Computed values

- FeSrO2 [P4/mmm, tetragonal], ferromagnetic order: HSE06 hybrid DFT calculated bandgap 0.00 eV
- CaCO3 [R-3c, rhombohedral], under 5 GPa pressure: PBE0@PBE calculated bandgap 8.06 eV
- double perovskite BiCuCs2Cl6 [Fm-3m, cubic]: HSE06 hybrid DFT calculated bandgap 2.13 eV
- ScGa2AlN4 [Pm], +2% uniaxial strain along [010], other dimensions held: DFT (PBE) calculated bandgap 2.51 eV
- ordered Cd0.5Zn0.5Te [P-4m2, tetragonal]: GW (G0W0 from PBE) calculated bandgap 1.44 eV
- cubic Ni4N, under biaxial strain of +1% in the (110) plane, other dimensions fixed: r2SCAN meta-GGA calculated bandgap 0.00 eV
- WZ AlAs: HSE06 hybrid DFT calculated bandgap 2.39 eV [experiment: AlAs (F-43m): band gap = 2.2 eV (298 K)]
- diamond cubic Si [Fd-3m, cubic]: HSE06 hybrid DFT calculated bandgap 1.21 eV [experiment: band gap = 1.12 eV (diamond cubic, 300 K, absorptance spectroscopy with Tauc analysis)]